Task: estimate the r2SCAN+U result for lithium nickel vanadate (LiNiVO₄) (P4₁22) (remark: the magnetic order is undecided).
Answer: largest site-resolved magnetic moment 1.68 Bohr magnetons, μ_0M_s 0.00 T and E(lowest non-FM order) − E(FM) 0.0 meV per magnetic atom

Task: estimate the PBE result for magnesium ruthenium hydride (Mg₂RuH₄) (Cmcm).
Answer: net spin moment 0.00 Bohr magnetons per atom

Task: estimate the r2SCAN+U result for Li₃Fe₂As₃O₈ (Pm).
Answer: net spin moment 0.00 Bohr magnetons per atom

Task: estimate the r2SCAN+rVV10 result for potassium tetrabromoindate (KInBr₄) (Pnna).
Answer: V/N 34.5 Å^3/atom
Measurements on it find a volume of 35.49 Å³/atom (diffraction).

Task: estimate the HSE06 result for LaAlTeO₆ (P312).
Answer: calculated direct band gap 5.90 eV, density ρ 5.58 g/cm3 and decomposition energy ΔEd (compound minus competing phases) -37 meV/atom

Task: estimate the r2SCAN result for rhenium aluminum silicide (ReAlSi) (P4/nmm).
Answer: modulus of rigidity 182.2 GPa and Young's modulus E 430 GPa

Task: estimate the r2SCAN result for lithium beryllium silicate (Li₂BeSiO₄) (I-42m).
Answer: V/N 8.6 Å^3/atom
Measurements on Li2BeSiO4 (Pc) find a volume of 8.88 Å³/atom (diffraction).

Task: estimate the r2SCAN result for SrSn3O4 (P-62c).
Answer: calculated energy gap 2.00 eV

Task: estimate the r2SCAN+rVV10 result for KTlAl2Se4 (I422).
Answer: net spin moment 0.00 Bohr magnetons per atom

Q: What does PBEsol against the same mixture give for strontium manganese chloride (SrMnCl₄) (I4₁/a) (compare: mixture)?
A: The ΔE vs. competing-phase mixture (PBEsol) is 19 meV/atom.

Task: estimate the rev-vdW-DF2 result for calcium titanium nitride (CaTiN₂) (P4/nmm).
Answer: E_form -1.58 eV atom⁻¹

Task: estimate the r2SCAN result for Th₂Co₂Al intermetallic (C2/c).
Answer: modulus of rigidity 30 GPa and Young's modulus E 82 GPa

Q: What does PBE give for indium monosulfide (InS) (C2/c)?
A: The E_form is -0.53 eV atom⁻¹.
Experiment gives InS (Pnnm) a formation enthalpy of -33.6 kcal/mol, or -0.729 eV/atom (298 K, combustion calorimetry).

Q: What does r2SCAN+rVV10 give for thallium copper rhodium bromide (Tl₂CuRhBr₆) (R-3)?
A: The calculated energy gap is 0.54 eV.

Q: What does r2SCAN give for strontium nickel oxide (Sr₃NiO₅) (I4/mcm)?
A: The V/N is 14.5 Å^3/atom.

Task: estimate the r2SCAN+rVV10 result for barium lead fluoride (BaPbF₄) (P4/mmm).
Answer: V/N 18.2 Å^3/atom

Task: estimate the r2SCAN+rVV10 result for Cs2HfAl2As4 (P42/mcm).
Answer: net spin moment 0.00 Bohr magnetons per atom

Task: estimate the HSEsol result for defect chalcopyrite mercury gallium selenide (I-4).
Answer: V/N 25.2 Å^3/atom

Q: What does r2SCAN give for Ti₇C₂O₃N₂ (R-3m)?
A: The net spin moment is 0.00 Bohr magnetons per atom.

Q: What does rev-vdW-DF2 give for γ-gallium(II) selenide (R3m)?
A: The E_form is -0.56 eV atom⁻¹.
Measurements on GaSe (phase not stated) find a formation enthalpy of -35 kcal/mol, or -0.759 eV/atom (298 K, combustion calorimetry).

Task: estimate the PBE result for Rh2VSn (I4/mmm).
Answer: net spin moment 0.00 Bohr magnetons per atom

Task: estimate the r2SCAN result for LiBiP₂O₇ (C2).
Answer: density ρ 4.83 g/cm3, decomposition energy ΔEd (compound minus competing phases) 47 meV/atom and E_coh per atom 4.98 eV atom⁻¹

Task: estimate the r2SCAN result for LaRhBi (F-43m).
Answer: V/N 26.9 Å^3/atom

Task: estimate the TASK result for Li3SbS4 (Pmn21).
Answer: calculated Eg,dir^TASK − Eg,fund^TASK 0.02 eV